Computed values

When BaCaSr2Zn2Bi4 (Cm) (biaxially strained by +1.5% in the (001) plane) is calculated with r2SCAN meta-GGA, the atomic volume is 34.5 Å3/atom.

We ran SevenNet-l3i5 (machine-learned potential) on Nd2Ir3RhGe4 (P-4m2) (at a pressure of 5 GPa) and found that its atomic volume is 18.1 Å3/atom.

We ran vdW-DF2 on In5GaP5As (P3m1) and found that its atomic volume is 28.1 Å3/atom.

When BaInSn4 (Immm) is calculated with GGA-PBEsol, the atomic volume is 29.5 Å3/atom.

We ran LDA+SOC on WN (I41md) and found that its atomic volume is 9.9 Å3/atom. Experiment gives WN (P-6m2) a volume of 10.23 Å³/atom (diffraction).

We ran GGA-PBEsol on Mn2O3 (R-3) and found that its atomic volume is 9.0 Å3/atom. When Mn2O3 (Ia-3) is measured, the volume is 10.43 Å³/atom (diffraction).

We ran MACE-MPA-0 (machine-learned potential) on rutile TaO2 (P42/mnm) and found that its atomic volume is 12.0 Å3/atom. In experiments on TaO2 (I41/a), the volume is 11.31 Å³/atom (diffraction).

We ran r2SCAN meta-GGA on CsSrCO3F (P-6m2) (-1% biaxial strain in the (11-20) plane) and found that its atomic volume is 17.4 Å3/atom.

When AuNi2InSn4 (P-3m1) is calculated with GGA-PBEsol, the atomic volume is 20.3 Å3/atom.

When Au3Pd4 (I4/mmm) is calculated with HSE06 hybrid DFT, the atomic volume is 16.2 Å3/atom.

When Li2SnF6 (R3) is calculated with HSE06 hybrid DFT, the atomic volume is 12.2 Å3/atom.

We ran WC on Na2ZnSnSe4 (I-42m) (at a pressure of 1 GPa) and found that its atomic volume is 22.6 Å3/atom.